Computed values

Ba2SrWSe6 in C2/m | PET-MAD-S 1.6 (machine-learned potential) | softest optical mode frequency at q = 0 (negative if unstable): -49.84 cm-1
rhombohedral palladium nickel fluoride (PdNiF6) in R-3, rhombohedral, spins up-down-up-down | AM05 | magnetic moment: 0.00 Bohr magnetons per atom [measured: PdNiF6 (LiSbF6 type, R-3): saturation moment per atom = 0.177 μB (4.2 K, magnetization vs 1/H)]
orthorhombic scandium niobium fluoride (ScNbF8) in Amm2, orthorhombic | r2SCAN+D3(BJ) | cell volume per atom: 11.7 A^3/atom
GaTi2C MAX phase, -1.2% uniaxial strain along [0001] | r2SCAN | average lateral strain: 0.217 %
tetragonal ordered CaHf0.5Ti0.5O3 in P4/mbm, tetragonal | AK13 | direction-averaged optical dielectric constant: 4.712 | long-wavelength index of refraction (isotropic average): 2.171 | linear birefringence (e-ray index minus o-ray index): 0.018
tetragonal W5Ta intermetallic in P4/mmm, tetragonal, +1% biaxial strain in the (001) plane | r2SCAN | cell volume per atom: 16.4 A^3/atom
rhombohedral potassium cadmium mercury arsenide (KCd2Hg2As3) in R-3m, rhombohedral | PBEsol | electronic DOS in a window of about ±0.2 eV centered on the Fermi energy: 0.062 states/eV per atom
triclinic C3H5N9 in P-1, triclinic, at 1.5 GPa | HSE06+D3(BJ) | theoretical minimum direct energy gap: 4.541 eV
orthorhombic Sc2SSe2 in Immm, orthorhombic | SCAN | hole conductivity effective mass (directional harmonic mean): 0.334 mₑ
trigonal SiSe2 in P-3m1, trigonal | rVV10 | cell volume per atom: 22.3 A^3/atom [measured: SiSe2 (Ibam): volume = 28.25 Å³/atom (diffraction)]
monoclinic ordered Cu2ZrTe2.5S0.5 in Cm, monoclinic, +4.5% biaxial strain in the (001) plane | evGW@r2SCAN | theoretical minimum direct energy gap: 0.995 eV
rhombohedral Cd3Be2S4Te in R3m, rhombohedral | HSE06 | theoretical bandgap: 1.80 eV
trigonal cobalt ruthenium nickel silicide (CoRuNiSi6) in P3m1, trigonal | r2SCAN | cell volume per atom: 13.4 A^3/atom
hexagonal uranium iridium boride (UIr3B2) in P6/mmm, hexagonal | PET-OMat-S (machine-learned potential) (remark: without LO-TO splitting) | highest optical phonon frequency at Γ: 656 cm-1
tetragonal ordered Ga0.2Al0.8As0.4Sb0.6 in I-4m2, tetragonal, -0.5% biaxial strain in the (001) plane | r2SCAN | hole conductivity effective mass (directional harmonic mean): 0.200 mₑ | energy relative to the unstrained structure: 0.426 meV/atom | mean biaxial stress (tension positive): -0.499 GPa
chalcopyrite AlCuS2 in I-42d, tetragonal, -0.5% biaxial strain in the (001) plane | PBEsol | hole conductivity effective mass (directional harmonic mean): 0.654 mₑ | energy relative to the unstrained structure: 0.311 meV/atom | mean biaxial stress (tension positive): -0.493 GPa [measured: unstrained AlCuS2 (I-42d): hole mass = 1.1 m_e (single crystal, heavy holes, topmost valence band V1, from exciton translation mass 1.0-1.3, exciton reflectivity analysis)]
monoclinic sodium mercury selenide (NaHgSe) in C2/m, monoclinic | PBEsol | modulus of rigidity (Hill average): 4.25 GPa | E_Hill: 11.58 GPa | ν (Hill average): 0.362 | aggregate compressional wave velocity VP: 1.795 km s⁻¹ | aggregate shear-wave velocity VS: 0.835 km s⁻¹
trigonal calcium manganese antimonide (CaMn2Sb2) in P-3m1, trigonal, +2% biaxial strain in the (0001) plane | PET-OMat-S (machine-learned potential) (remark: not the ground state; doubtful: it relaxed to a cell whose proportions differ from the given one's by over 8%) | energy relative to the unstrained structure: 4.397 meV/atom | mean biaxial stress (tension positive): 1.364 GPa
KZrTe2 in R3m | TM | electronic DOS in a window of about ±0.2 eV centered on the Fermi energy: 0.520 states/eV per atom | average vF: 4.256 10⁵ m/s
trigonal ordered Cd0.75Zn0.25S0.75Te0.25 in P3m1, trigonal | Stillinger-Weber (force field) | cell volume per atom: 25.4 A^3/atom
tetragonal TaSi5C6 in P-4m2, tetragonal | PBEsol | electronic DOS in a window of about ±0.4 eV centered on the Fermi energy: 0.193 states/eV per atom | modulus of rigidity (Hill average): 122.5 GPa | E_Hill: 309.1 GPa | elastic constant C11: 453.0 GPa | elastic constant C12: 40.91 GPa | elastic constant C13: 148.2 GPa
cubic lithium zirconium cobalt silicide (LiZrCoSi) in F-43m, cubic | r2SCAN | theoretical bandgap: 1.39 eV
monoclinic In5Sn2 intermetallic in C2/m, monoclinic | PBEsol (remark: doubtful) | electronic DOS in a window of about ±0.2 eV centered on the Fermi energy: 0.446 states/eV per atom
rhombohedral Sn7S6Se in R-3, rhombohedral | PBEsol | unit-cell parameter a: 10.79 angstrom | cell length c: 10.01 angstrom | mass density: 5.440 g/cm³ | nearest-neighbor distance averaged over all atoms: 2.852 angstrom | shortest bond length from S to its first coordination sphere: 2.842 angstrom | largest S–ligand distance in the first coordination shell: 2.909 angstrom
rhombohedral calcium selenide (CaSe) in R-3m, rhombohedral | B3LYP | theoretical minimum direct energy gap: 3.798 eV [measured: CaSe (Fm-3m): smallest direct gap = 4.9 eV]
tetragonal Al3PAs2 in I-4m2, tetragonal | HSE06 | cell volume per atom: 22.0 A^3/atom
RbYIn2I6 in R3 | PBEsol | hole conductivity effective mass (directional harmonic mean): 0.647 mₑ
orthorhombic lanthanum chromium oxide (LaCrO3) in Imma, orthorhombic | TASK | theoretical bandgap: 2.27 eV [measured: LaCrO3 (Pnma): band gap = 3.21 eV (powder)]
CdFe2O4 in Imma | HSE06 | unit-cell parameter a: 6.064 angstrom | unit-cell parameter b: 6.156 angstrom | cell length c: 8.733 angstrom | mass density: 5.870 g/cm³ | nearest-neighbor distance averaged over all atoms: 1.963 angstrom [measured: CdFe2O4 (spinel, Fd-3m): density = 5.76 g/cm³ (X-ray density)]
tetragonal iron germanide (FeGe2) in P4_2/mnm, tetragonal | PBEsol (remark: without LO-TO splitting) | highest optical phonon frequency at Γ: 358 cm-1
full-Heusler GaCo2Zr in Fm-3m, cubic, +1% biaxial strain in the (001) plane | PBEsol | orbital moment of the most magnetic element: 0.021 Bohr magnetons | energy relative to the unstrained structure: 2.010 meV/atom | mean biaxial stress (tension positive): 2.504 GPa
L12 AlNi3, -2% biaxial strain in the (001) plane | PBEsol | mass density: 7.864 g/cm³ | nearest-neighbor distance averaged over all atoms: 2.439 angstrom | shortest bond length from Al to its first coordination sphere: 2.439 angstrom | largest Al–ligand distance in the first coordination shell: 2.495 angstrom | strain component in the direction normal to (001): 2.448 % [measured: unstrained AlNi3 (Pm-3m): density = 7.5 g/cm³]